Task: estimate the r²SCAN result for SrPd5Ge2 [Immm].
Answer: energy below which phonons contribute half of the electrical resistivity at 77 K 9.3 meV

Q: What does r²SCAN+rVV10 give for Bi2WO4(TeO3)2 [#15] (calculated at 300 K)?
A: The phonon thermal conductivity along the a axis is 1.8 W/m-K, the κ_L along b is 2.1 W/m-K and the κ_L,c is 2.1 W/m-K.

Q: What does r²SCAN give for NaSr3SbO6 [#167]?
A: The root-mean-square displacement of Na along one axis at 0 K is 0.060 angstrom, the root-mean-square displacement of Sr along one axis at 0 K is 0.039 angstrom, the root-mean-square displacement of Sb along one axis at 0 K is 0.029 angstrom and the root-mean-square displacement of O along one axis at 0 K is 0.058 angstrom.

Q: What does r²SCAN+U give for NiCrF6 [#148]?
A: The root-mean-square displacement of Ni along one axis at 0 K is 0.041 angstrom, the root-mean-square displacement of Cr along one axis at 0 K is 0.038 angstrom and the root-mean-square displacement of F along one axis at 0 K is 0.062 angstrom.

Task: estimate the r²SCAN result for In(SeO3)F [#11].
Answer: band center of the strongest IR absorption 636 1/cm, IR intensity of the most intense mode 902 km/mol, total intensity of the IR-active modes 2971 km/mol and highest polar LO phonon frequency 879 1/cm

Q: What does r²SCAN+rVV10 give for Tl2SbF5 [#63]?
A: The average vibrational frequency of the thallium atoms is 49 1/cm, the average vibrational frequency of the antimony atoms is 162 1/cm and the average vibrational frequency of the fluorine atoms is 226 1/cm.

Q: What does r²SCAN give for AuSiP [#160] (calculated at 300 K)?
A: The phonon thermal conductivity along the a axis is 22 W/m-K, the κ_L along b is 22 W/m-K and the κ_L,c is 29 W/m-K.

As measured, Na2HgO2 (I4/mmm) has a volume of 15.49 Å³/atom (diffraction).
Task: estimate the r²SCAN result for Na2HgO2 [#139].
Answer: atomic volume 15.3 Å3/atom

Task: estimate the r²SCAN+rVV10 result for zinc hexafluoroantimonate (ZnSb2F12) [#2].
Answer: u_rms(Zn) along a at 298 K 0.104 angstrom, square root of the b-axis mean-square displacement of Zn at 298 K 0.100 angstrom, rms displacement of Zn along c at 298 K 0.113 angstrom, u_rms(Sb) along a at 298 K 0.097 angstrom, square root of the b-axis mean-square displacement of Sb at 298 K 0.094 angstrom and rms displacement of Sb along c at 298 K 0.101 angstrom

Task: estimate the r²SCAN+SOC result for electrons in the conduction band of wurtzite-stannite copper cadmium germanium sulfide (remark: The undoped crystal's own electrons and holes change the coefficient by 10 μV/K or more up to 10¹⁸ per cm³ at 900 K, and the second set's often at heavier doping and lower temperature too. Those values hang on the gap, and on giving electrons and holes the same relaxation time. r2SCAN usually makes a gap too narrow. HSE06 gives these bands a gap of 1.67 eV).
Answer: thermoelectric power at 900 K and a carrier density of 1e+18 cm⁻³ -391 uV/K, thermoelectric power at 900 K and a carrier density of 1e+19 cm⁻³ -227 uV/K and thermoelectric power at 900 K and a carrier density of 1e+20 cm⁻³ -95 uV/K

Task: estimate the r²SCAN+rVV10 result for Rb4SiTe4 [#137].
Answer: highest phonon frequency ω_max 353 1/cm, highest long-wavelength LO phonon frequency ω_LO 352 1/cm, first moment of the normalized phonon density of states 101 1/cm, first-moment Debye temperature 194 K, largest phonon DOS gap 177 1/cm and energy of zero-point lattice vibrations 18.8 meV/atom

Q: What does r²SCAN+SOC give for Ag2CdGeS4 [Pna21] (remark: The undoped crystal's own electrons and holes change the coefficient by 10 μV/K or more up to 10¹⁸ per cm³ at 900 K, and the second set's often at heavier doping and lower temperature too. Those values hang on the gap, and on giving electrons and holes the same relaxation time. r2SCAN usually makes a gap too narrow. HSE06 gives these bands a gap of 2.00 eV)?
A: The undoped conductivity σ along lattice vector a divided by scattering time τ at 900 K is 0.0027 ×10¹⁸ per Ω m s, the undoped conductivity σ along lattice vector b divided by scattering time τ at 900 K is 0.0027 ×10¹⁸ per Ω m s and the undoped conductivity σ along lattice vector c divided by scattering time τ at 900 K is 0.0028 ×10¹⁸ per Ω m s.

Task: estimate the r²SCAN+U result for NiCoGaO4 [#91] (calculated at 600 K).
Answer: phonon frequency below which 50% of the heat is carried for a grain size of 100 nm 105 1/cm and phonon frequency below which 90% of the heat is carried for a grain size of 100 nm 212 1/cm

Q: What does r²SCAN give for LiBeP [#129] (calculated at 600 K)?
A: The median group speed of heat-carrying modes in the direction of best heat conduction is 3.5 km s⁻¹ and the median phonon lifetime (heat-carrying modes, κ_max direction) is 1.2 ps.

Q: What does r²SCAN+U and HSE06 give for NiS3O9 [#9]?
A: The highest e_31,f under substrate clamping is 0.20 C/m2 and the maximum energy harvesting figure of merit is 0.9 GPa.

Task: estimate the r²SCAN result for LaPdGa6 [P4/mmm].
Answer: root-mean-square displacement of La along one axis at 298 K 0.093 angstrom, root-mean-square displacement of Pd along one axis at 298 K 0.092 angstrom and root-mean-square displacement of Ga along one axis at 298 K 0.099 angstrom

Task: estimate the r²SCAN result for Cu2PdO4 [#2] (calculated at 300 K).
Answer: size of cubic forces relative to harmonic forces in per cent for classical thermal motion 16, 4ph percentage of the scattering rate of heat-carrying modes 6 and coherence contribution to lattice thermal conductivity in percent 1

Q: What does r²SCAN give for EuMnSbF [#129]?
A: The average vibrational frequency of the europium atoms is 87 1/cm, the average vibrational frequency of the manganese atoms is 161 1/cm, the average vibrational frequency of the antimony atoms is 116 1/cm and the average vibrational frequency of the fluorine atoms is 226 1/cm.

Task: estimate the r²SCAN result for BeP2 [P21/c].
Answer: band center of the strongest IR absorption 617 1/cm, IR intensity of the most intense mode 81.4 km/mol, total intensity of the IR-active modes 280 km/mol and highest polar LO phonon frequency 665 1/cm

Task: estimate the r²SCAN+rVV10 result for SnTeSe4 [#12] (calculated at 600 K).
Answer: median v_g of heat-carrying phonons along the direction of lowest κ 1.1 km s⁻¹ and median relaxation time τ of the heat carriers in the most thermally resistive direction 25 ps

Task: estimate the r²SCAN+SOC result for electrons in the conduction band of Sr2(O2)F2 [#12].
Answer: thermoelectric power at 300 K and a carrier density of 1e+18 cm⁻³ -625 uV/K, thermoelectric power at 300 K and a carrier density of 1e+19 cm⁻³ -428 uV/K, thermoelectric power at 300 K and a carrier density of 1e+20 cm⁻³ -238 uV/K and thermoelectric power at 300 K and a carrier density of 1e+21 cm⁻³ -94 uV/K

Task: estimate the r²SCAN result for Lu11Y5O24 [C2].
Answer: calculated energy gap 4.34 eV

Q: What does HSE06+SOC give for electrons in the conduction band of LiBa2B5O10 [#11]?
A: The peak thermoelectric power factor per relaxation time at 300 K is 3.5 ×10¹⁰ W/(m K² s), the peak thermoelectric power factor per relaxation time at 600 K is 9.7 ×10¹⁰ W/(m K² s) and the peak thermoelectric power factor per relaxation time at 900 K is 17 ×10¹⁰ W/(m K² s).

Q: What does r²SCAN+SOC give for p-type carriers in Ag5AuF6 [#12] (remark: The undoped crystal's own electrons and holes change the coefficient by 10 μV/K or more up to 10¹⁸ per cm³ at 600 K and up to 10²⁰ at 900 K, and the second set's often at heavier doping and lower temperature too. Those values, of which some even have their sign reversed, hang on the gap, and on giving electrons and holes the same relaxation time. r2SCAN usually makes a gap too narrow. HSE06 gives these bands a gap of 1.76 eV)?
A: The thermoelectric power at 600 K and a carrier density of 1e+18 cm⁻³ is 452 uV/K, the thermoelectric power at 600 K and a carrier density of 1e+19 cm⁻³ is 564 uV/K, the thermoelectric power at 600 K and a carrier density of 1e+20 cm⁻³ is 371 uV/K and the thermoelectric power at 600 K and a carrier density of 1e+21 cm⁻³ is 184 uV/K.